crystal; space group; case; method; remark; result; measured
Nb2NiAs; P21/m; (010) face, film thickness 5.4 Å; r2SCAN meta-GGA; -; "nearest-neighbor distance averaged over all atoms 2.432 Å; slab thickness d between the centres of the outermost atoms 4.207 Å; shortest interatomic distance d_min 2.334 Å"; -
BaZn5; Cmcm; Cd substituting for Zn (site 2 of 3), 1 in 20; MS-PBEl; -; N(E) within ~0.4 eV of EF 0.388 states/eV per atom; -
Sc2PdGa3; P63/mmc; (10-10) face, film thickness 13.7 Å; HSE06 hybrid DFT; -; theoretical bandgap energy 0.00 eV; -
ordered Hf0.2Zr0.4Ti0.4N; I4mm; -; HSE12s; -; N(E) within ~0.4 eV of EF 0.343 states/eV per atom; -
Y3ScAl4; P4/mmm; -; HSEsol; -; N(E) within ~0.2 eV of EF 0.273 states/eV per atom; -
ZrPd2Sb; P63/mmc; As substituting for Sb, 1 in 8; r²SCAN+D3(BJ)-ATM; -; energy of substitution 0.23 eV; -
BaSnO3; Pnma; -; r2SCAN meta-GGA; -; formation energy -2.32 eV atom⁻¹; -
ordered Ba0.5Ca0.5N2; C2; -; r2SCAN meta-GGA; -; "a-axis lattice constant 6.653 Å; b-axis length 4.179 Å; c-axis length 6.923 Å; density ρ 4.158 g cm⁻³; nearest-neighbor distance averaged over all atoms 1.646 Å; mean bond length at the Ca site for 10-fold coordination 2.640 Å"; -
V2WSi2; P4/mbm; (100) face, film thickness 9.7 Å; HSE06 hybrid DFT; doubtful: it includes the strain energy of another functional's geometry; surface energy γ 2.60 J/m²; -
NiIn4Ag; P4/mmm; -; r2SCAN meta-GGA; -; atomic volume 20.6 A^3/atom; -
ordered AlAs0.25P0.25Sb0.5; C2; -; HSE06 hybrid DFT; -; average electron effective mass 0.31 mₑ; -
η-AuSn4; Ccce; -; r2SCAN meta-GGA; -; "a-axis lattice constant 6.490 Å; b-axis length 12.03 Å; c-axis length 6.534 Å; density ρ 8.748 g cm⁻³; nearest-neighbor distance averaged over all atoms 2.891 Å; shortest interatomic distance d_min 2.891 Å"; "a = 6.547, b = 11.757, c = 6.496 Å (X-ray diffraction, on the paper's own axes); AuSn4 (η, PtSn4 type, Aea2): density 9.2 g/cm³"
Cr; Im-3m; (311) face, film thickness 11.5 Å; DFT (PBEsol); -; theoretical bandgap energy 0.00 eV; bulk Cr (bcc, Im-3m): band gap 0 eV (a metal, no gap)
BaIn2O4; P21/m; -; GW (G0W0@HSE06); -; median energy of optical transitions 10.32 eV; -
AgZnVO4; -; thin (100)-oriented layer, t ≈ 8 Å, outermost O atoms replaced with S; r2SCAN meta-GGA; -; valence band maximum below the vacuum level 6.67 eV; -
CdIn2Se4; Fmm2; Sc replacing In (Sc_{In}) (site 2 of 2), 1 in every 8 substituted; PET-MAD-S 1.6 (machine-learned potential); -; energy of substitution -2.25 eV; -
In5NP3As; R3m; (11-20) surface, 8.1 Å film; rSCAN; doubtful: it includes the strain energy of another functional's geometry; surface energy γ 0.52 J/m²; -
NbSe4; C2/c; Bi replacing Nb (Bi_{Nb}), 1 in every 6 substituted; MVS; -; N(E) within ~0.4 eV of EF 0.227 states/eV per atom; -
MgBe2N2; P-3m1; (10-11) face, film thickness 13.6 Å; HSE06 hybrid DFT; -; valence band maximum below the vacuum level 4.61 eV; -
Hf2RuAl3; P63/mmc; (10-10) face, film thickness 9.0 Å; r2SCAN meta-GGA; -; surface energy γ 1.83 J/m²; -
SnGe2Te6; C2/c; (110) face, film thickness 8.7 Å; vdW-DF; doubtful: it includes the strain energy of another functional's geometry; surface energy γ 0.18 J/m²; -
MoPd2Au2; P-3m1; (10-10) face, film thickness 7.2 Å; r²SCAN+SOC; -; work function 4.92 eV; -
Mg3Nb6O11; P-3m1; Be replacing Mg (Be_{Mg}) (4-fold site), 1 in every 9 substituted; HSE06 hybrid DFT; -; "theoretical largest energy gap near the Fermi level 1.231 eV; theoretical occupied-unoccupied gap 1.231 eV"; -
V2FePt6; P-62m; -; r2SCAN meta-GGA; not the ground state; formation energy -0.43 eV atom⁻¹; -
Co4SnSb12; Im-3; neutral Co vacancy, 34-atom cell; DFT-LDA; -; N(E) within ~0.4 eV of EF 0.408 states/eV per atom; -
Ta5Nb6Pd; Immm; -; HSE06 hybrid DFT; doubtful: it includes the strain energy of another functional's geometry; formation energy -0.07 eV atom⁻¹; -
Zr6MoAg; C2/m; -; HSE06 hybrid DFT; -; N(E) within ~0.4 eV of EF 0.838 states/eV per atom; -
MoGeSi; P4/mmm; -; HSE06 hybrid DFT; doubtful: it includes the strain energy of another functional's geometry; formation energy -0.34 eV atom⁻¹; -
NbWSi2C4; P3m1; (11-20) face, film thickness 6.3 Å; r2SCAN meta-GGA; -; surface energy γ 1.96 J/m²; -
AgFeS2; I-42d; Cu replacing Ag (Cu_{Ag}), 1 in every 16 substituted; r2SCAN meta-GGA; -; "a-axis lattice constant 5.622 Å; c-axis length 10.42 Å; average of the 4 shortest interatomic distances from the doping site 2.320 Å; ΔV_atom/V_atom -0.979 %"; -
Na5AuBrCl3; Cm; -; SOGGA; doubtful; hole effective mass (harmonic mean over directions) 1.059 mₑ; -
Mo3Te4; R-3; Ti substituting for Mo, 1 in 12; HSE12s; -; theoretical occupied-unoccupied gap 0.000 eV; -